1. PtMg$_{2}$ (space group Fm$\bar{3}$m): MACE-MPA-0 (machine-learned potential) B$_{0}$ 65 GPa
2. Pb$_{4}$Ti$_{2}$Sb$_{2}$O$_{13}$ (space group Imm2), -1.5% (100) biaxial strain: PBE ΔE vs. the undeformed cell 5.268 meV/atom, average in-plane stress (tensile positive) -3.837 GPa
3. Hf$_{3}$Si$_{3}$N$_{8}$ (space group P$\bar{6}$): HSE06@PBE theoretical E$_{g}$^dir 3.423 eV
4. Mg$_{2}$TiSnO$_{6}$ (space group R3): LDA theoretical E$_{g}$^dir 3.155 eV
5. GeSiCSn (space group Pmn21), +1% uniaxial strain along [001]: MACE-MPA-0 (machine-learned potential) ΔE vs. the undeformed cell 0.395 meV/atom, tension-positive uniaxial stress 0.686 GPa
6. SiGe (space group P63mc): PET-OMAD-S (machine-learned potential) lowest zone-centre optic mode frequency (negative when imaginary) 50.46 cm^-1
7. ordered Hf$_{0.5}$Zr$_{0.25}$Ti$_{0.25}$Si (space group Pm): PET-OMAD-S (machine-learned potential) B$_{0}$ 143 GPa
8. MgFe6Ga6 (space group P6/mmm): MACE-MPA-0 (machine-learned potential) polycrystalline shear modulus in the Voigt-Reuss-Hill approximation 60.16 GPa, Young's modulus E in the Hill approximation 153.1 GPa, elastic constant C$_{11}$ 207.0 GPa, elastic constant C$_{12}$ 94.83 GPa, elastic constant C$_{13}$ 39.12 GPa, elastic constant C$_{33}$ 248.8 GPa
9. IrPdSi4 (space group R-3m), at 2 GPa: PBEsol DOS within ~0.2 eV of E$_{F}$ 0.206 states/eV per atom
10. ordered Ti$_{0.5}$Zr$_{0.5}$C (space group P4/mmm): rev-vdW-DF2 (remark: without LO-TO splitting) top zone-centre optical mode 639 cm^-1
11. BaPbSn$_{2}$O$_{6}$ (space group I4mm), with the lattice vectors of BaPbTi$_{2}$O$_{6}$: HSE06 theoretical band gap E$_{g}$ 3.60 eV
12. ScGe$_{2}$SbTe$_{5}$ (space group P3m1), +1% (10$\bar{1}$0) biaxial strain, out-of-plane dimension fixed: rev-vdW-DF2 direction-averaged hole mass m$_{h}$ (harmonic mean) 0.169 mₑ, ΔE vs. the undeformed cell 1.655 meV/atom, average in-plane stress (tensile positive) 0.923 GPa
13. PTaO$_{4}$ (space group Cmmm), +3% [010] uniaxial strain, lateral dimensions fixed: PBEsol average nearest-neighbor distance 1.789 Å, smallest first-neighbour distance of oxygen 1.706 Å, largest O–ligand distance in the first coordination shell 1.764 Å
14. Cd3S2Se (space group P3m1), -2% biaxial strain in the (0001) plane: Stillinger-Weber (force field) (remark: without LO-TO splitting) top zone-centre optical mode 381 cm^-1
15. CaLaNi2O6 (space group Fm-3m): PBE+U largest local spin magnetic moment μ$_{spin}$ 1.234 Bohr magnetons
16. Al (space group Fm-3m), started as fcc: revPBE+D3(BJ) elastic constant C$_{44}$ 46.97 GPa [expt.: C44 28 GPa (fcc, single crystal, 300 K, literature measurements)]
17. Sn4S5Se3 (space group R3m), -1.5% uniaxial strain along [1-100]: PET-OMAD-S (machine-learned potential) volume per atom 23.9 Å³/atom
18. Pb$_{2}$SnTiO$_{6}$ (space group R3m): PBEsol (remark: without LO-TO splitting) top zone-centre optical mode 774 cm^-1
19. HfGeSi (space group Fdd2): r2SCAN+rVV10 (remark: doubtful: it includes the strain energy of another functional's geometry) heat of formation -0.46 eV/atom
20. rutile FeF2 (space group P42/mnm): PBE theoretical band gap E$_{g}$ 0.42 eV
21. YTaO$_{2}$S$_{2}$ (space group R$\bar{3}$m): SevenNet-0 (machine-learned potential) heat of formation -1.96 eV/atom
22. AgTa$_{3}$O$_{8}$ (space group Pmmn): PW91 (remark: doubtful: it includes the strain energy of another functional's geometry) heat of formation -2.49 eV/atom
23. Tl$_{2}$PbSnICl$_{5}$ (space group Pmmm), with the lattice vectors of Cs$_{2}$PbSnICl$_{5}$: PBE theoretical band gap E$_{g}$ 1.21 eV
24. LaPbAlSnO6 (space group F-43m): LAK theoretical E$_{g}$^dir 4.245 eV